Computed values

With DFT (LDA), we obtain for the (11-20) surface of strontium gold nitride (Sr2AuN) (#166) (film thickness 7.6 Å) a theoretical smallest direct gap of 0.355 eV.
Calculations on Al2B3P4As (#160) with MACE-MPA-0 (machine-learned potential) yield a modulus of rigidity (Hill average) of 49.42 GPa, a polycrystalline Young's modulus (Hill) of 127.6 GPa, a stiffness matrix element C11 of 161.3 GPa, a stiffness matrix element C12 of 59.68 GPa, a stiffness matrix element C13 of 62.07 GPa and a stiffness matrix element C33 of 239.1 GPa.
With AM05, we obtain for AgInSO (P2/m) (remark: doubtful: it includes the strain energy of another functional's geometry) a formation enthalpy of -0.55 eV per atom.
Calculations on BiNbO4 (P-1) with revM11 yield a theoretical max. energy gap near E_F of 9.437 eV and a theoretical E_gap (HOMO-LUMO) of 9.437 eV. Experimentally, it has a band gap of 3.36 eV (powder, diffuse reflectance).
Calculations on Cs2RhF4Cl2 (#139) with HSE03 yield a theoretical band gap of 1.89 eV.
With DFT (LDA), we obtain for the (110) surface of sodium gold carbide (NaAuC2) (#123) (film thickness 7.9 Å) a specific surface energy of 0.25 J/m2.
With MVS, we obtain for ordered In2.5Ga0.5S4 (#82) a DOS within ~0.4 eV of E_F of 0.235 states/eV per atom.
With BEEF-vdW, we obtain for a sheet of ZrSn2Se6 (R-3) (2 layers) an ionisation energy of 6.37 eV.
Calculations on the (001) surface of potassium mercury tin selenide (K2HgSnSe4) (#121) (film thickness 10.4 Å) with DFT-PBEsol yield an ionisation energy of 5.28 eV.
With N12, we obtain for titanium tin sulfide (TiSnS4) (#14) a DOS within ~0.4 eV of E_F of 0.403 states/eV per atom.
With SCAN+rVV10, we obtain for Br substituting for Te (site 1 of 3) in a sheet of Pt4S2Se3Te3 (1 in 6) (remark: doubtful: it includes the strain energy of another functional's geometry) a ΔE_sub of 0.17 eV.
Calculations on the (110) surface of intermetallic Hf4MnRh3 (#123) (film thickness 6.8 Å) with HISS yield a theoretical band gap of 0.00 eV.
With BLYP+D3, we obtain for the (010) surface of LiLa2O3H (#71) (film thickness 9.3 Å) an electron affinity (EA) of 1.31 eV.
Calculations on the (100) surface of lanthanum gold oxide (LaAuO3) (#11) (film thickness 11.4 Å) with r²SCAN+rVV10 yield an ionisation energy of 4.38 eV.
With DFT-r2SCAN, we obtain for Ba2Pb6Se5S3 (I4/mmm) an electron effective mass m* of 0.17 m_e.
With DFT-PBEsol, we obtain for a neutral Ni vacancy in LaNiAgSi2 (P4/nmm) (30-atom cell, from the pure elements) a formation energy of 2.45 eV.